First-principles data

(110) InGa2As3 surface (Cmc21), 4.0 Å film by GGA-PBE => IP 5.43 eV
Si8CGe7 (Amm2) by RPBE => DOS within ~0.4 eV of E_F 0.071 states/eV per atom
(110) B1 zinc oxide surface, 6.0 Å film by GGA-PBE => electron affinity χ 5.12 eV [experiment: ZnO (P63mc): electron affinity = 4.17 eV (conduction band minimum relative to vacuum)]
ordered Mg0.125Zn0.875O (Amm2), neutral Mg on the Zn site (Mg_Zn) (site 3 of 4), 32-atom cell, from the pure elements by r2SCAN meta-GGA => formation enthalpy -2.44 eV
KPt2Se3 (R-3m), Au substituting for Pt (6-fold site), 1 in 8 by GGA-PBE => unit cell dimension a 7.601 Å, lattice parameter c 19.44 Å, avg. dopant–NN distance (6 neighbors) 2.665 Å, relative change in volume per atom 0.541 %
GdYSb2 (R-3m), neutral Gd-on-Y antisite, 28-atom cell, from the pure elements by r2SCAN meta-GGA (remark: doubtful: it includes the strain energy of another functional's geometry) => formation enthalpy 0.15 eV
ordered Cd0.75Hg0.25S0.25Te0.5Se0.25 (Cm), neutral missing Se atom (v_Se), 32-atom cell, from the pure elements by r²SCAN+D3(BJ)-ATM (remark: doubtful: it includes the strain energy of another functional's geometry) => formation enthalpy 2.18 eV
ordered Sc0.25Ga0.5Al0.25N (P-42m), neutral Sc on the Al site (Sc_Al), 32-atom cell, from the pure elements by PET-OMat-S (machine-learned potential) => formation enthalpy -0.34 eV
(010) PtCuSn2 surface (Pnnm), 10.5 Å film by DFT-LDA => work function φ 4.66 eV
NiAgCu2 (I-4m2), (100) surface, 3.7 Å film by GGA-PBEsol => work function φ 4.73 eV
ordered W0.5Mo0.5Se2 (C2/m), sheet, 3 layers by PBE+D3(BJ) => electron affinity χ 3.93 eV
(110) TiTaO4 surface (I41md), 9.5 Å film by GGA-PBE => electron affinity χ 4.28 eV
Mg3GaAlO6 (R3m), Cl substituting for O (Cl_O) (site 4 of 6), 1 in 24 by r2SCAN meta-GGA (remark: doubtful: it includes the strain energy of another functional's geometry) => energy of substitution 7.73 eV
ordered Hf0.5Ti0.5TaO4 (I4/mmm) by GGA-PBEsol (remark: doubtful: the cell and its end members may not have kept one structure) => mixing enthalpy with respect to P4/mmm HfTaO4 and P4/mmm TiTaO4 -12.12 meV per atom
hafnium germanate (HfGeO4) (Cmmm), (100) surface, 6.5 Å film by GGA-PBE => mean nearest-neighbour (NN) spacing 1.899 Å, distance between the top and bottom atomic planes of the slab 6.296 Å, minimum distance between any two atoms 1.775 Å
hexagonal LaCl3 (P63/m), neutral Li interstitial, 24-atom cell, La-rich by rev-vdW-DF2 (remark: doubtful: it includes the strain energy of another functional's geometry) => formation enthalpy -0.53 eV
beta-NaFeO2-type zinc germanium nitride by GGA-PBE (remark: doubtful: it includes the strain energy of another functional's geometry) => formation enthalpy -0.20 eV/atom
AlIn2GaP4 (P-42m) by GGA-PBE => V/N 23.5 Å³/atom
beta-BaFe2S4 (I4/m) by GGA-PBE => highest spin moment of any atom 2.559 μ_B
PtTe (R-3m), sheet, 3 layers by r²SCAN+rVV10 => calculated E_g 0.00 eV [experiment: bulk PtTe (R-3m): band gap = 0 eV (a metal, no gap)]
Mn3Ir, (0001) film, about 8 Å thick, with Al for the outermost Mn by PW91 => work function φ 4.82 eV
vanadium nitride (VN) (F-43m), (110) surface, 13.8 Å film by GGA-PBE => work function φ 4.63 eV [experiment: VN (Fm-3m): work function = 2.75 eV (thermionic emission)]
(001) MoSi2-type Au2Al surface, 8.7 Å film by GGA-PBEsol => work function φ 4.81 eV
(11-20) ordered GaAs0.5Sb0.5 surface (P3m1), 6.3 Å film by GGA-PBE => electron affinity χ 4.47 eV
(010) ordered W0.5Mo0.5 surface (Cmmm), 11.1 Å film by PET-OMat-S (machine-learned potential) => surface formation energy 3.01 J/m²
(010) ordered W0.5Mo0.5Si2 surface (Pmmn), 11.8 Å film by GGA-PBE => surface formation energy 2.42 J/m²
(100) AgCuSn surface (I4/mmm), 4.1 Å film by GGA-PBEsol => mean nearest-neighbour (NN) spacing 2.572 Å, distance between the top and bottom atomic planes of the slab 3.542 Å, minimum distance between any two atoms 2.495 Å
(110) cubic aluminum phosphide surface, 13.6 Å film by PW91 => electron affinity χ 4.71 eV
HfTi2N3 (P-3m1) by WC (remark: doubtful: it includes the strain energy of another functional's geometry) => formation enthalpy -1.86 eV/atom
Hf2ZrMoPb2 (Immm), (001) surface, 7.6 Å film by r²SCAN+SOC (remark: doubtful: it includes the strain energy of another functional's geometry) => surface formation energy 0.61 J/m²
chalcopyrite MgSiAs2 (I-42d), (110) surface, 6.3 Å film by r2SCAN meta-GGA => calculated smallest direct gap 0.571 eV [experiment: bulk MgSiAs2 (I-42d): band gap = 1.83 eV]
rubidium auride (RbAu) (Pm-3m), (110) surface, 17.8 Å film by vdW-DF-C09 => electron affinity χ 2.07 eV